DFT results

SrB$_{2}$SiO$_{6}$ [R$\bar{3}$, No. 148] was studied in MACE-MPA-0 (machine-learned potential), where its lowest optical phonon frequency at Γ (imaginary shown as negative) equals 131.8 cm-1.

MgCd$_{3}$Zn$_{2}$O$_{6}$ [P3m1, No. 156] was studied in LMBJ, where its theoretical band gap E$_{g}$ equals 1.7 eV.

MgPtZn [Amm2, No. 38] was studied in HISS, where its density of electronic states g(E) within roughly 0.2 eV on either side of the Fermi level equals 0.207 states/eV per atom.

Within HISS, TiPd$_{7}$ [Fm$\bar{3}$m, No. 225] is found to have a density of electronic states g(E) within roughly 0.2 eV on either side of the Fermi level of 0.498 states/eV per atom, a Voigt–Reuss–Hill shear modulus of 71.63 GPa, a Young's modulus (Voigt–Reuss–Hill average) of 190.6 GPa, a c$_{11}$ of 240.8 GPa, a c$_{12}$ of 160.0 GPa and a c$_{44}$ of 105.1 GPa.

CoNi2Cu3Sn6 [R-3] was studied in PBEsol, where its bulk modulus B equals 113 GPa.

Sr$_{2}$Ca$_{4}$TeSe$_{5}$ [C2, No. 5] (sheared by +3.38% between the [100] and [010] axes) was studied in r2SCAN, where its lowest optical phonon frequency at Γ (imaginary shown as negative) equals 83.09 cm-1.

Within r2SCAN, MgLaAg$_{2}$ [R$\bar{3}$m, No. 166] is found to have a Debye characteristic temperature from elastic data of 208.3 K.

Li$_{5}$AuO$_{2}$Te [P4/mmm, No. 123] was studied in r2SCAN, where its crystallographic density D$_{x}$ equals 4.777 g cm⁻³, its avg. NN distance r$_{NN}$ equals 2.124 Å, its lattice parameter a equals 4.043 Å, its cell parameter along the c axis equals 8.321 Å and its average distance from the Li site to its 2 nearest neighbors equals 2.054 Å.

Within PBEsol+D3(BJ), BaCuAgSnS$_{3}$Se [P1, No. 1] (remark: doubtful: it includes the strain energy of another functional's geometry) is found to have a mixing enthalpy with respect to P1 BaAg$_{2}$SnS$_{3}$Se and P1 BaCu$_{2}$SnS$_{3}$Se of 5.721 meV atom⁻¹.

CaHgSe$_{2}$ [R$\bar{3}$m, No. 166] was studied in HSE06, where its theoretical E$_{g}$ (direct) equals 1.670 eV.

Within PET-MAD-S 1.6 (machine-learned potential), Ga5AsSb4 [I-4m2] is found to have a Voigt–Reuss–Hill shear modulus of 31.91 GPa, a Young's modulus (Voigt–Reuss–Hill average) of 79.38 GPa, a c$_{11}$ of 99.16 GPa, a c$_{12}$ of 18.18 GPa, a c$_{13}$ of 37.01 GPa and a c$_{33}$ of 81.72 GPa.

Within PBEsol, NaBa$_{2}$AgBr$_{6}$ [R3, No. 146] is found to have a Voigt–Reuss–Hill shear modulus of 4.54 GPa, a Young's modulus (Voigt–Reuss–Hill average) of 12.59 GPa, a c$_{11}$ of 29.73 GPa, a c$_{12}$ of 21.18 GPa, a c$_{13}$ of 15.39 GPa and a c$_{33}$ of 17.15 GPa.

palladium silicide [Immm, No. 71] was studied in PBEsol, where its intraband plasma energy for polarisation parallel to the c axis equals 5.978 eV, its ρ$_{0λ}$ averaged over transport directions equals 8.986 10⁻¹⁶ Ω m², its ρ$_{0λ}$ within the basal plane equals 7.684 10⁻¹⁶ Ω m², its ρ$_{0}$ × λ (∥ c) equals 13.60 10⁻¹⁶ Ω m², its polycrystalline Poisson's ratio ν (Hill average) equals 0.366 and its longitudinal wave velocity of the polycrystalline aggregate equals 5.202 km/s. In experiments on Pd2Si (P-62m), the plasma energy is 2.8 eV (Drude fit to optical constants).

CaNi$_{2}$B$_{2}$ [C2/c, No. 15] was studied in r2SCAN+rVV10, where its heat of formation equals -0.4 eV per atom.

ordered Ta$_{0.5}$Nb$_{0.5}$As$_{0.5}$Sb$_{0.5}$ [Pmm2, No. 25] was studied in PBEsol, where its lowest optical phonon frequency at Γ (imaginary shown as negative) equals 54.32 cm-1.

MgAg$_{2}$SiSe$_{4}$ [I$\bar{4}$, No. 82] was studied in PBEsol (remark: doubtful), where its orientationally averaged electronic relative permittivity ε$_{r}$,∞ equals 7.529 and its orientationally averaged refractive index in the long-wavelength limit equals 2.744.

SbGaO$_{3}$ [Pcca, No. 54] was studied in PBEsol, where its heat of formation equals -1.6 eV per atom.

MgHg3S4 [P-43m] was studied in LDA, where its direction-averaged hole mass m$_{h}$ (harmonic mean) equals 0.185 m0, its Voigt–Reuss–Hill shear modulus equals 14.80 GPa, its Young's modulus (Voigt–Reuss–Hill average) equals 41.24 GPa, its c$_{11}$ equals 75.14 GPa and its c$_{12}$ equals 59.49 GPa.

Within HSE06+D3(BJ), AuPSe$_{2}$ [Pm, No. 6] is found to have a theoretical band gap E$_{g}$ of 0.6 eV.

Bi4SeTe5 [R-3m] (+1.6% uniaxial strain along [1-100]) was studied in HSE06, where its theoretical band gap E$_{g}$ equals 0.6 eV.

LiYS$_{2}$ [R$\bar{3}$m, No. 166] was studied in GLLB-SC, where its theoretical band gap E$_{g}$ equals 3.8 eV.

Within MACE-MPA-0 (machine-learned potential), LuZrTi$_{2}$P$_{2}$ [I4mm, No. 107] ((001) in-plane biaxial strain of -1.5%) is found to have a volume of 17 Å³ per atom.

HgSiSbH [P3m1, No. 156] was studied in rev-vdW-DF2, where its effective mass of electrons equals 0.34 m0.

TaZr$_{3}$CN$_{3}$ [Pmm2, No. 25] was studied in vdW-DF (remark: doubtful: the k-mesh, or the interpolation on it, may be too coarse), where its density of electronic states g(E) within roughly 0.2 eV on either side of the Fermi level equals 0.347 states/eV per atom.

Rb2TlSbO4 [Imm2] was studied in PBEsol0, where its theoretical band gap E$_{g}$ equals 4.6 eV.

ordered Hg$_{0.25}$Zn$_{0.75}$Se$_{0.5}$Te$_{0.5}$ [P3m1, No. 156] was studied in HSE06, where its theoretical E$_{g}$ (direct) equals 0.542 eV.

Within MS-B86bl, MnPt$_{5}$ [Cmmm, No. 65] (remark: doubtful: it includes the strain energy of another functional's geometry) is found to have a heat of formation of -0.3 eV per atom.

Within HSE06, NbRuSb half-Heusler ((001) in-plane biaxial strain of -2.4%) is found to have a theoretical band gap E$_{g}$ of 0.9 eV.

ordered CsK$_{1.5}$Na$_{0.5}$H$_{2}$F [C2, No. 5] was studied in r2SCAN+D4, where its lowest optical phonon frequency at Γ (imaginary shown as negative) equals -38.06 cm-1, its orientationally averaged electronic relative permittivity ε$_{r}$,∞ equals 2.489 and its orientationally averaged refractive index in the long-wavelength limit equals 1.578.

Within PBEsol, Pd3PtSn4 [Pm] is found to have a theoretical band gap E$_{g}$ of 0.0 eV.

K$_{2}$PtSe$_{2}$ [Immm, No. 71] (sheared by +2.25% between the [100] and [010] axes) was studied in r2SCAN, where its strain energy E$_{s}$ equals 0.865 meV atom⁻¹ and its τ equals 0.455 GPa.

Within MACE-MPA-0 (machine-learned potential), Ga3Al2P4Bi [R3m] is found to have a Voigt–Reuss–Hill shear modulus of 28.16 GPa, a Young's modulus (Voigt–Reuss–Hill average) of 74.42 GPa, a c$_{11}$ of 111.9 GPa, a c$_{12}$ of 49.56 GPa, a c$_{13}$ of 44.19 GPa and a c$_{33}$ of 126.0 GPa.